Calculated properties

At the HSE06+D3(BJ) level, monoclinic AgCu₅I₆ in Pm (-0.75% uniaxial strain along [010]) shows a calculated smallest direct gap of 2.504 eV. According to PW91, trigonal Pb₃Se₂Te in P3̄m1 (+1.5% biaxial strain in the (0001) plane) has a calculated smallest direct gap of 0.567 eV. As measured, KCl (Fm-3m) has a band gap of 8.7 eV. According to GW (G0W0@PBE), rock-salt KCl in Fm-3m has a calculated smallest direct gap of 8.105 eV. According to HSE06, monoclinic LaLuTa₂O₈ in P2 has a calculated smallest direct gap of 5.772 eV. At the HSE06@PBE level, rhombohedral ordered In₁.₅Ga₀.₅O₃ in R3 (-0.75% biaxial strain in the (0001) plane) shows a calculated smallest direct gap of 3.087 eV. In experiments on Al0.25Ga0.75As (alloy, F-43m), the band gap is 1.81 eV (film, 300 K, direct, reflectivity). According to GW (G0W0@PBE), luzonite Al₀.₂₅Ga₀.₇₅As in P4̄3m has a calculated smallest direct gap of 1.195 eV. At the HSE06 level, tetragonal Ba₂ZrHfO₆ in P4/mmm (on the lattice of Ba2ZrTiO6) shows a calculated smallest direct gap of 5.084 eV. According to PBE, rhombohedral calcium carbodiimide in R3̄m has a calculated smallest direct gap of 4.362 eV. According to HSE06, a 2D slab of molybdenum(IV) selenide has a calculated smallest direct gap of 1.896 eV. When PbSnO3 (Fd-3m) is measured, the band gap is 2.8 eV (powder, UV-vis diffuse reflectance). At the PW91 level, orthorhombic lead metastannate in Amm2 shows a calculated smallest direct gap of 1.858 eV. As measured, BaZrO3 (Pm-3m) has a smallest direct gap of 4.86 eV (cubic perovskite, UV-visible transmittance). According to HSE06@PBE, cubic BaZrO3 in Pm-3m has a calculated smallest direct gap of 5.260 eV. In the lab, unstrained Ba2YNbO6 (Fm-3m) shows a band gap of 3.8 eV (powder, diffuse reflectance). According to GW (G0W0@PBE), cubic double perovskite barium yttrium niobate (+2% biaxial strain in the (111) plane) has a calculated smallest direct gap of 4.245 eV. According to HSE06@PBE, TaNbO5 in P2/m has a calculated smallest direct gap of 4.577 eV. At the PBE0@PBE level, cubic perovskite caesium cadmium fluoride (+2% uniaxial strain along [110]) shows a calculated smallest direct gap of 7.412 eV. At the HSE06@PBE level, tetragonal Cs₂Pb₂Cl₃I₃ in P4̄m2 shows a calculated smallest direct gap of 2.457 eV. At the mBJ level, orthorhombic B₃N₂P in Imm2 (+0.8% uniaxial strain along [100]) shows a calculated smallest direct gap of 1.806 eV. At the HSE06 level, Sr2ZrTiO6 in Pmm2 shows a calculated smallest direct gap of 4.428 eV. In experiments on NaNO2 (Imm2), the optical gap is 3.14 eV (single crystal, 298 K, approximate, optical absorption edge). At the GW (G0W0@PBE) level, orthorhombic sodium nitrite in Imm2 shows a calculated smallest direct gap of 6.739 eV. According to HSE06@PBE, tetragonal ordered Hf₀.₂₅Zr₀.₇₅O₂ in P4̄m2 (-1.5% biaxial strain in the (001) plane) has a calculated smallest direct gap of 6.268 eV. According to PBE0@PBE, trigonal GaAl₂P₃ in P3m1 has a calculated smallest direct gap of 3.536 eV. Experiment gives CsCl (CsCl type, Pm-3m) a band gap of 8.3 eV (mostly low-temperature values). According to TPSS, rock salt caesium chloride in Fm3̄m has a calculated smallest direct gap of 5.629 eV. Measurements on unstrained PbSe0.5Te0.5 (alloy, Fm-3m) find a band gap of 0.3 eV (300 K, optical gap). At the HSE06@PBE level, tetragonal ordered PbSe₀.₅Te₀.₅ in P4mm (-0.5% uniaxial strain along [001]) shows a calculated smallest direct gap of 0.630 eV. According to GW (G0W0@PBE), rhombohedral Ga₂CS in R3m (+2% uniaxial strain along [0001]) has a calculated smallest direct gap of 1.850 eV. According to LDA, a sheet of PdSeO3 (-1.5% biaxial strain in its plane) has a calculated smallest direct gap of 1.326 eV.